Calculated properties

Compound  Space group  System  Functional  Remark  Result  measured
TiSiC2  R3m  -1% biaxial strain in the (0001) plane  DFT (r2SCAN)  without LO-TO splitting  highest zone-center phonon 775 cm⁻¹  -
ZnCo2Ge  Fm-3m  -  DFT-PBE  -  volume 11.9 Å³ per atom  -
3R-MoS$_2$  -  under biaxial strain of -0.5% in the (0001) plane  PBE+D3(BJ)  -  electron effective mass 0.59 electron masses  MoS2 (P63/mmc): electron mass 0.85 m_e (approximate, electron-doped surface layer, density of order 1e13 cm-2, ARPES)
SnPtSe$_4$  P$\bar{3}$m1  -  PBE+D3(BJ)  -  volume 22.5 Å³ per atom  -
orthorhombic TiNiSi  -  under biaxial strain of -1.5% in the (100) plane  DFT-PBE  -  computed band gap 0.00 eV  -
Cd2Hg2S3Se  Pmm2  -  PET-MAD-S 1.6+D3(BJ) (machine-learned potential)  -  lowest optical phonon at the zone centre (negative if imaginary) 18.19 cm⁻¹  -
NiAs-type PtSn  -  uniaxial [1$\bar{1}$00] strain of -2%  DFT-PBEsol  -  volume 19.9 Å³ per atom  unstrained PtSn (P63/mmc): volume 19.78 Å³/atom (diffraction)
SiC  R$\bar{3}$m  -  PET-OMAD-S (machine-learned potential)  -  formation energy 0.03 eV per atom  SiC (3C, F-43m): formation enthalpy -62.7 kJ/mol (298 K)
ScBN2  P3m1  -  DFT (r2SCAN)  -  hole mass (harmonic mean over directions) 1.024 m_e  -
B2 CoAl  Pm$\bar{3}$m  -  rSCAN  doubtful  magnetic moment 0.07 μB per atom  -
InAlPSb  P3m1  -  MACE-MPA-0 (machine-learned potential)  -  lowest optical phonon at the zone centre (negative if imaginary) 53.96 cm⁻¹  -
TaAl  Pm-3m  -  DFT-PBE  -  volume 16.8 Å³ per atom  -
α-Sn  -  -  DFT (LDA)  -  Poisson's ratio (Hill average) 0.280; Vickers hardness (empirical estimate) 3.568 GPa; longitudinal speed of sound in a polycrystal 3.668 km/s; transverse speed of sound in a polycrystal 2.028 km/s; elastic Debye temperature 207.0 K  Debye temperature 210 K (gray, calorimetric, low-temperature limit); Sn (I41/amd): longitudinal speed of sound 3.32 km/s (298 K), transverse speed of sound 1.7 km/s (approximate); Sn (beta (white tin), I41/amd): Poisson's ratio 0.33; Sn (phase not stated): microindentation hardness 7.1 kgf/mm² (projected-area hardness from both Knoop diagonals, 0.98 N load, high-purity metal, Knoop indenter)
ordered Ti$_5$Ge$_{2.5}$Si$_{0.5}$  Amm2  -  DFT-PBEsol  -  density of states within about 0.4 eV of the Fermi level 0.722 states/eV per atom  -
SrRuO$_3$  I4/mcm  ε = +3% along [110], all other strain components zero  DFT-PBE  -  mean distance to the nearest neighbour 2.130 Å; shortest distance from O to its first shell of neighbours 1.999 Å; longest distance from O to its first shell of neighbours 2.054 Å  -
ordered Cd$_{0.5}$Zn$_{0.5}$Se  R3m  under biaxial strain of +1% in the (0001) plane  PET-OMAD-S+D3(BJ) (machine-learned potential)  without LO-TO splitting  highest zone-center phonon 220 cm⁻¹  -
Si$_2$CGe  P$\bar{6}$m2  -  rev-vdW-DF2  -  computed band gap 0.00 eV  -
CsPbCl3  Pnma  -  DFT-PBEsol  -  volume 32.4 Å³ per atom  CsPbCl3 (Pm-3m): volume 35.22 Å³/atom (diffraction)
MnP-type NiSi  Pnma  under biaxial strain of +1% in the (001) plane  DFT (r2SCAN)  -  volume 12.0 Å³ per atom  unstrained NiSi (Pnma): volume 12.09 Å³/atom (diffraction)
Ti$_3$SiO$_8$  C2/m  under biaxial strain of +1.6% in the (001) plane  DFT-PBE  -  hole mass (harmonic mean over directions) 2.205 m_e; energy relative to the unstrained cell 5.398 meV/atom; mean in-plane stress, positive in tension 5.643 GPa  -
Ag$_2$In$_2$Si  Cm  at a pressure of 8 GPa  PET-MAD-S 1.6 (machine-learned potential)  -  volume 17.8 Å³ per atom  -
NiCu  Cmmm  at a pressure of 6 GPa  DFT-PBE  -  volume 11.0 Å³ per atom  -
MnS  Cmc2$_1$  -  DFT-PBEsol  doubtful  hole mass (harmonic mean over directions) 1.224 m_e  -
Cu$_2$NiPbS$_4$  I$\bar{4}$  -  DFT-PBEsol  -  lattice constant a 5.416 Å; lattice constant c 10.42 Å; density 5.663 g/cm³; mean distance to the nearest neighbour 2.252 Å; shortest distance from S to its first shell of neighbours 2.171 Å; longest distance from S to its first shell of neighbours 2.266 Å  -
TiAlN$_2$  P3m1  -  DFT (LDA)  doubtful: it includes the strain energy of another functional's geometry  formation energy -1.68 eV per atom  -
GeScInSe4  I-4m2  ε_biax = +1% in the (001) plane  PET-MAD-S 1.6 (machine-learned potential)  -  energy relative to the unstrained cell 2.102 meV/atom; mean in-plane stress, positive in tension 1.357 GPa  -
Ir$_2$Cu$_3$Al$_3$  P$\bar{6}$m2  -  DFT-PBE  -  volume 14.8 Å³ per atom  -
ordered Ta$_{1.5}$Nb$_{1.5}$CN$_2$  Cm  under biaxial strain of +2% in the (001) plane  DFT-PBEsol  -  volume 10.9 Å³ per atom  -
O1-NiO2  P-3m1  -1% biaxial strain in the (0001) plane  PBE+D3(BJ)  -  lattice constant a 2.790 Å; lattice constant c 4.429 Å; density 5.044 g/cm³; mean distance to the nearest neighbour 1.873 Å; shortest distance from Ni to its first shell of neighbours 1.873 Å; longest distance from Ni to its first shell of neighbours 1.873 Å  -
GaSe  -  isolated sheet, ε$_{xx}$ = +1.5%, other strain components zero, x ∥ shortest lattice vector  DFT (r2SCAN)  -  mean distance to the nearest neighbour 2.453 Å; height between the outermost atoms 4.730 Å; shortest distance from Se to its first shell of neighbours 2.466 Å; longest distance from Se to its first shell of neighbours 2.476 Å  -
Co$_4$AgCu$_3$  I4/mmm  -  EAM (force field)  -  lowest optical phonon at the zone centre (negative if imaginary) 106.1 cm⁻¹  -
ZrTi$_2$GeO$_8$  P2  -  hybrid DFT (HSE06)  -  computed band gap 4.27 eV  -